Q: What does DFT-PBE give for NbOBrI (C2, monoclinic)?
A: The calculated smallest direct gap is 0.859 eV.

Task: estimate the DFT-PBE result for Zr2MgO5 (Cmcm, orthorhombic).
Answer: calculated smallest direct gap 4.590 eV

Task: estimate the DFT-PBE result for the (11-20) face of ordered Cd0.5Hg0.5Te (R3m, rhombohedral) (7.0 Å thick).
Answer: calculated smallest direct gap 0.992 eV

Q: What does HSE06@PBE give for the (11-20) face of CuPt-ordered GaP0.5As0.5 (R3m, rhombohedral) (4.0 Å thick)?
A: The calculated smallest direct gap is 1.403 eV.
Experimentally, GaP0.5As0.5 (alloy, F-43m) has a smallest direct gap of 2.04 eV (polycrystal, 1e+17 carriers per cm³, 300 K, electroreflectance).

Task: estimate the PBE0@PBE result for SnS2 (tin disulfide) (Fd-3m, cubic).
Answer: calculated smallest direct gap 2.842 eV
When SnS2 (P-3m1) is measured, the smallest direct gap is 2.88 eV (optical measurement).

Task: estimate the DFT (LDA) result for the (11-20) face of Ga2NAs (R3m, rhombohedral) (7.1 Å thick).
Answer: calculated smallest direct gap 0.581 eV

Task: estimate the hybrid DFT (HSE06) result for the (110) face of cubic aluminum antimonide (17.6 Å thick).
Answer: calculated smallest direct gap 1.950 eV
Experimentally, bulk AlSb (F-43m) has a smallest direct gap of 2.3 eV.

Q: What does PBE+D3(BJ) give for an atomically thin sheet of ordered Hf0.5Zr0.5S2 (P21/m, monoclinic) (2L)?
A: The calculated smallest direct gap is 1.028 eV.

Task: estimate the DFT-PBEsol result for the (110) face of zinc-blende gallium arsenide (F-43m, cubic) (22.0 Å thick).
Answer: calculated smallest direct gap 0.743 eV
When bulk GaAs (cubic, F-43m) is measured, the band gap is 1.42 eV (direct).

Q: What does DFT (LDA) give for Ca2NH (calcium nitride hydride) (P-3m1, trigonal)?
A: The calculated smallest direct gap is 1.797 eV.

Task: estimate the HSEsol result for the (11-20) face of HgMgSeTe (P3m1, trigonal) (4.4 Å thick).
Answer: calculated smallest direct gap 2.868 eV

Task: estimate the HSE06@PBE result for the (001) face of Ga2Ge2O7 (C2/c, monoclinic) (4.6 Å thick).
Answer: calculated smallest direct gap 4.503 eV